Computed values

According to PBEsol+DMFT, tetragonal VB (I4_1/amd) has a largest lasting moment of a d shell in the paramagnet of 0.094 μB, a largest instantaneous moment of a d shell of 1.766 μB and a mass enhancement of the quasiparticles of 1.182.

According to r²SCAN+rVV10, orthorhombic AuAlS2 (Pccm) has a volume of 22.1 Å³/atom.

At the DFT-PBEsol level, HfGeSi2O8 (Immm) shows a volume of 9.4 Å³/atom.

According to DFT-PBEsol, rhombohedral ZnBi2SnO6 (R3) has a lowest optical phonon at the zone centre (negative if imaginary) of 84.15 cm⁻¹, a mean electronic relative permittivity of 6.103, a long-wavelength refractive index (mean over directions) of 2.470 and a birefringence (extraordinary less ordinary index) of -0.095.

At the hybrid DFT (HSE06) level, bilayer nickelate La3Ni2O6 shows a density of states within about 0.4 eV of the Fermi level of 0.160 states/eV per atom.

According to DFT (r2SCAN), monoclinic RbKCaSnO4 (P2/m) (under biaxial strain of -1.5% in the (001) plane) has a calculated smallest direct gap of 2.912 eV.

According to DFT (r2SCAN), rhombohedral K4CdBi2 (R-3m) has a volume of 47.0 Å³/atom.

At the DFT (r2SCAN) level, NiRhCo8 (P4/m) shows a formation energy of -0.01 eV/atom.

According to rev-vdW-DF2, HfSnTe4 (C2/m) has a formation energy of -0.53 eV/atom.

According to MACE-MPA-0 (machine-learned potential), rhombohedral ordered GaAs0.25Sb0.75 (R3m) has a volume of 28.3 Å³/atom.

According to DFT (r2SCAN), rhombohedral ordered In0.5Al0.5P0.5Sb0.5 (R3m) has a lowest optical phonon at the zone centre (negative if imaginary) of 59.90 cm⁻¹, a mean lattice thermal conductivity at 300 K of 14.78 W/(m K), a lattice thermal conductivity across the c axis at 300 K of 16.16 W/(m K), a lattice thermal conductivity along the c axis at 300 K of 12.02 W/(m K) and a mean lattice thermal conductivity at 300 K with a single isotope of each element of 14.85 W/(m K).

At the DFT (r2SCAN) level, rhombohedral ordered Sc0.4In0.2Al0.4N (R-3m) shows a hole mass (harmonic mean over directions) of 0.630 m_e.

At the DFT (LDA) level, zinc-blende AlP (F-43m) (-0.8% biaxial strain in the (111) plane) shows an energy relative to the unstrained cell of 1.579 meV/atom and a mean in-plane stress, positive in tension of -1.580 GPa.

At the RS-DDH level, cubic HfPtSi (F-43m) (pressure: 5 GPa) shows a calculated band gap of 1.63 eV.

According to DFT-PBEsol, orthorhombic ordered Ba0.25Ca0.75Se (Cmmm) has a transverse speed of sound in a polycrystal of 2.636 km/s and an elastic Debye temperature of 287.6 K.

At the PET-OMAD-S+D3(BJ) (machine-learned potential) level, tetragonal ordered Cs0.5K0.5NaTe (P4mm) shows a shear modulus (Hill average) of 8.49 GPa, a Young's modulus (Hill average) of 22.23 GPa, an elastic constant C11 of 33.89 GPa, an elastic constant C12 of 8.41 GPa, an elastic constant C13 of 15.61 GPa and an elastic constant C33 of 28.25 GPa.

At the DFT (r2SCAN) level, Pt4Cu (I4/mmm) shows a formation energy of -0.07 eV/atom.

At the DFT-PBEsol level, ZrNBr (P4/nmm) shows a calculated band gap of 2.13 eV.

At the DFT (LDA) level, Ni3ZnC (Pm-3m) (remark: without LO-TO splitting) shows a highest zone-center phonon frequency of 662 cm-1.

At the DFT (r2SCAN) level, monoclinic ordered Hf0.5Zr0.5SeTe (Pm) shows a density of states within about 0.2 eV of the Fermi level of 0.101 states/eV per atom.

Measurements on unstrained NbC (rock salt, Fm-3m) find an electron–phonon coupling constant of 0.6 (powder, by McMillan's formula, specific heat and Tc with McMillan formula). According to DFT (r2SCAN), cubic NbC (under biaxial strain of +2% in the (110) plane) (remark: doubtful) has an electron-phonon coupling constant λ of 1.284 and an electrons' mean free path at 300 K of 2.386 nm.

According to hybrid DFT (HSE06), trigonal Pd3PtAg2S6 (P-3m1) (pressure: 4 GPa) has a lowest optical phonon at the zone centre (negative if imaginary) of 56.57 cm⁻¹.

At the hybrid DFT (HSE06) level, tetragonal Sc2HfCu (P4/mmm) (-0.5% strain applied along the [001] axis) (remark: without LO-TO splitting) shows a highest zone-center phonon frequency of 182 cm-1.

Experiment gives unstrained H2HgNCl (phase not stated) a density of 5.38 g/cm³ (298 K). According to HSE06+D3, orthorhombic H2HgNCl (Pmma) (-0.5% strain applied along the [010] axis) has a lattice constant a of 6.794 Å, a lattice constant b of 4.363 Å, a lattice constant c of 5.089 Å, a density of 5.549 g/cm³, a mean distance to the nearest neighbour of 1.488 Å and a shortest distance from Hg to its first shell of neighbours of 2.086 Å.